When the (10-11) face of rhombohedral tin triphosphide (SnP3) (space group R-3m, #166) (thickness t = 10.9 Å) is calculated with r2SCAN (remark: doubtful: it includes the strain energy of another functional's geometry), the γ_surf is 0.40 J m⁻².
When a P atom occupying a C lattice site in trigonal In2CS (space group P3m1, #156) (site fraction 1/9) is calculated with PBEsol, the a is 3.830 Å, the c-axis length is 6.644 Å, the ⟨dNN⟩ (dopant site, 4-fold coordination) is 2.531 Å and the ΔV/V (per-atom volumes) is 2.797 %.
We ran WC on niobium (Nb) and found that its N(E) within ~0.2 eV of EF is 1.541 states/eV per atom and its average Fermi velocity is 5.531 10⁵ m/s.
When monoclinic ordered W0.5Mo0.5STe (space group Cm, #8) is calculated with GLLB-SC, the direction-averaged hole mass mh (harmonic mean) is 1.462 m0.
We ran PBEsol on L11 CuNi (remark: doubtful) and found that its degree of spin polarisation around EF is -16.79 % and its largest atomic spin magnetic moment is 0.183 μB.
We ran PBE on a Mn atom occupying a Fe lattice site (4-fold site) in tetragonal iron(II,III) oxide (Fe3O4) (space group I41/amd, #141) (site fraction 1/12) (remark: not the ground state) and found that its a is 6.020 Å, its c-axis length is 8.407 Å, its ⟨dNN⟩ (dopant site, 4-fold coordination) is 1.853 Å and its ΔV/V (per-atom volumes) is -1.395 %.
We ran HSE06@PBE on the (101) surface of PtS (space group P42/mmc) (12.1 Å film) and found that its ionisation energy is 6.21 eV.
We ran PBE on the (010) face of monoclinic MgCaC2N4 (space group C2/m, #12) (thickness t = 3.4 Å) and found that its conduction band minimum below the vacuum level is 1.72 eV.
When tetragonal IrAg (space group P4/mmm, #123) is calculated with LDA (remark: doubtful), the net spin moment is 0.00 μB/atom.
When a neutral O vacancy (site 3 of 4) in monoclinic Ga4CaO7 (space group C2/c, #15) (pure-element reservoirs, 24-atom supercell) is calculated with MACE-MPA-0 (machine-learned potential), the E_f is 4.53 eV.
We ran PBE+D4 on a 2D sheet of rhombohedral gallium(II) sulfide (GaS) (space group R-3m, #166) (3L) and found that its ionisation energy is 5.77 eV. In experiments on GaS (P63/mmc), the ionisation energy is 6.5 eV.
When a neutral In vacancy (site 2 of 4) in monoclinic ordered In0.8Ga0.2As (space group Cm, #8) (supercell of 30 atoms) is calculated with PBE (remark: doubtful: the moment doesn't fit the electron count, so bands are partly filled on this k-mesh), the total spin magnetic moment of the cell is 0.686 μB and the largest atomic spin magnetic moment is 0.115 μB.
We ran PBE on monoclinic ordered GeS0.2Se0.2Te0.6 (space group Cm, #8) and found that its calculated E_gap is 0.59 eV.
When a 2D sheet of monoclinic H4SnN2F2 (space group C2/m, #12) (thickness 1 layer) is calculated with rev-vdW-DF2, the enthalpy of formation is -0.97 eV atom⁻¹.
When tetragonal CuNaSe (space group P4/nmm, #129) is calculated with HSE06, the calculated E_gap is 1.27 eV.
When monoclinic InTeI (space group P21/c, #14) is calculated with r2SCAN+D3(BJ), the direction-averaged hole mass mh (harmonic mean) is 0.559 m0.
We ran LDA on the (110) surface of B2 ScAg (space group Pm-3m) (14.4 Å film) (remark: doubtful: it includes the strain energy of another functional's geometry) and found that its γ_surf is 1.36 J m⁻².
We ran PBEsol on rhombohedral VNbBiTaLi4O12 (space group R3, #146) and found that its theoretical density is 6.007 g/cm³, its mean nearest-neighbour distance is 1.908 Å, its a is 5.127 Å, its c-axis length is 27.44 Å, its average bond length from Nb to its 6 closest atoms is 1.996 Å and its average bond length from V to its 6 closest atoms is 1.892 Å.
We ran PBE on a neutral Te self-interstitial in rhombohedral ordered PbSe0.5Te0.5 (space group R-3m, #166) (supercell of 28 atoms) and found that its calculated maximum bandgap in the neighbourhood of the Fermi energy is 0.292 eV and its calculated electronic gap between occupied and empty levels is 0.292 eV. In experiments on undoped PbSe0.5Te0.5 (alloy, Fm-3m), the band gap is 0.3 eV (300 K, optical gap).
When a neutral Ni vacancy in orthorhombic NiPdSi2 (space group Pmn21, #31) (pure-element reservoirs, 32-atom supercell) is calculated with MACE-MPA-0 (machine-learned potential), the E_f is 1.92 eV.
We ran vdW-DF-C09 on the (10-10) face of rhombohedral ordered Li3Sb0.5As0.5 (space group R-3m, #166) (thickness t = 6.5 Å) and found that its ionisation energy is 3.15 eV.
We ran LDA on the (001) face of monoclinic VTiSi4 (space group P2/c, #13) (thickness t = 8.7 Å) and found that its N(E) within ~0.2 eV of EF is 0.591 states/eV per atom.
We ran PBE on an Al atom occupying a Si lattice site in hexagonal TaSiC2 (space group P63mc, #186) (site fraction 1/8) and found that its a is 3.241 Å, its c-axis length is 11.06 Å, its ⟨dNN⟩ (dopant site, 4-fold coordination) is 2.043 Å and its ΔV/V (per-atom volumes) is 0.850 %.
We ran PBE on tetragonal ordered In0.25Ga0.25Al0.5Sb (space group P-4m2, #115) and found that its K0 is 45 GPa.
When MoCoGe (space group P31m) is calculated with PBE, the N(E) within ~0.4 eV of EF is 1.005 states/eV per atom, the degree of spin polarisation around EF is -16.03 % and the largest atomic spin magnetic moment is 0.843 μB.
When the (0001) face of trigonal Cd2SrAs2 (space group P-3m1, #164) (thickness t = 14.7 Å) is calculated with PBE, the ionisation energy is 4.17 eV.
When a Sb atom occupying a W lattice site in a sheet of tungsten ditelluride (WTe2) (site fraction 1/12) is calculated with LDA, the largest atomic spin magnetic moment is 0.077 μB.
We ran MACE-MPA-0 (machine-learned potential) on an Al atom occupying a Cd lattice site in rhombohedral cadmium metastannate (CdSnO3) (space group R32, #155) (site fraction 1/6) and found that its energy of substitution is -3.36 eV.
We ran LDA on a neutral S vacancy (next to 3 Ta) in TaWS4 (space group P-6m2) (24-atom cell) and found that its N(E) within ~0.4 eV of EF is 0.241 states/eV per atom.
When the (010) face of monoclinic Hg6SeTe5 (space group Cm, #8) (thickness t = 13.7 Å) is calculated with PBE+D3, the calculated E_gap is 0.27 eV.
When Sb substituting for Se in WSeTe (space group P-6m2) (1 in 8) is calculated with rev-vdW-DF2, the calculated maximum bandgap in the neighbourhood of the Fermi energy is 0.615 eV and the calculated electronic gap between occupied and empty levels is 0.000 eV.
We ran PBEsol on a neutral Ge vacancy in orthorhombic MgGeCS (space group Pmm2, #25) (supercell of 32 atoms) (remark: doubtful: the moment doesn't fit the electron count, so bands are partly filled on this k-mesh) and found that its total spin magnetic moment of the cell is 1.708 μB and its largest atomic spin magnetic moment is 0.341 μB.